Computed values

Formula	Symmetry	Case	expt.	Method	Remark	Enthalpy of formation [eV per atom]
TiCoSn	Pnma	-	-	DFT-r2SCAN	-	-0.29
Rb2LiRhH6	P-3m1	-	-	PET-OMat-S (machine-learned potential)	-	-0.40
KAuCl2	P6_3/mmc	-	-	PET-OMAD-S (machine-learned potential)	-	-1.04
α-niobium subcarbide	Pnma	-	Nb2C (α, orthorhombic): formation enthalpy = -186.3 kJ/mol	DFT-r2SCAN	-	-0.63
Ti2WP2	P4/mbm	-	-	r2SCAN-L	-	-0.83
BTO	C222_1	-	BaTiO3 (P4mm): formation enthalpy = -1659.8 kJ/mol (298 K)	DFT (LDA)	doubtful: it includes the strain energy of another functional's geometry	-3.54
Mg2LaZn2	I4/mmm	-	-	rMS-RPBEl	doubtful: it includes the strain energy of another functional's geometry	-0.24
LaY2ScIn4	R-3m	-	-	DFT (LDA)	doubtful: it includes the strain energy of another functional's geometry	-0.51
H2Al2TeSeO10	C2	-	-	DFT (LDA)	doubtful: it includes the strain energy of another functional's geometry	-1.76
A15 trichromium silicide	-	-	formation enthalpy = -138.1 kJ/mol	RPA@r2SCAN	-	-0.28
Y6Bi5Te	C2/m	-	-	r2SCAN+D3(BJ)	-	-1.26
K4InBr2Cl3	C2/m	-	-	vdW-DF2	doubtful: it includes the strain energy of another functional's geometry	-2.12
Rb2Cu2Mn2Te3S	C2	-	-	DFT-r2SCAN	not the ground state	-0.79
Sr3CaZn2	P4/mmm	-	-	vdW-DF3-opt1	doubtful: it includes the strain energy of another functional's geometry	-0.14
ScZr4Co5	P4/mmm	-	-	MACE-MPA-0 (machine-learned potential)	-	-0.31
HfZrS2Te2	C2/m	ultrathin sheet, number of layers: 1	-	optB88-vdW	doubtful: it includes the strain energy of another functional's geometry	-1.26
Ag7AuCuSn2	Cm	-	-	PET-OMat-S (machine-learned potential)	-	-0.01
MgNiSi	Pnma	-	-	MACE-MPA-0 (machine-learned potential)	-	-0.44
Hf2Zr4PtAu3Ni2Al6	Cm	-	-	DFT-HSE06	-	-0.78
Mo2Ni	I4/mcm	-	-	DFT-r2SCAN	-	0.10
SbAsTe3	Pnma	ultrathin sheet, number of layers: 1	-	r2SCAN+D3(BJ)	-	0.05
Pt3SeS5	Cm	-	-	r2SCAN+D3(BJ)	-	-0.51
Zr3Hf2TiPd6	Cmmm	-	-	DFT-r2SCAN	-	-0.60
Rh5Ni	P4/mmm	-	-	DFT-PBEsol	-	0.02
Ti2Ag	I4/mmm	-	formation enthalpy = -6.901 kJ/mol (powder, direct synthesis calorimetry)	r2SCAN+SOC	doubtful: it includes the strain energy of another functional's geometry	-0.06
Ti4MoC4	I4/m	-	-	DFT-r2SCAN	-	-0.86
VSCl	C2/m	ultrathin sheet, number of layers: 1	-	optPBE-vdW	doubtful: it includes the strain energy of another functional's geometry	-1.20
MgLa2PtO6	P21/c	-	-	DFT-r2SCAN	-	-2.75
KCNSe	P21/c	-	-	DFT-r2SCAN	-	-0.44
La4YSe5	I4/mmm	-	-	DFT-HSE06	doubtful: it includes the strain energy of another functional's geometry	-2.14
CaGaAl2	Pnma	-	-	DFT-r2SCAN	-	-0.37
LaRu2Sb2	I4/mmm	-	-	DFT-r2SCAN	-	-0.60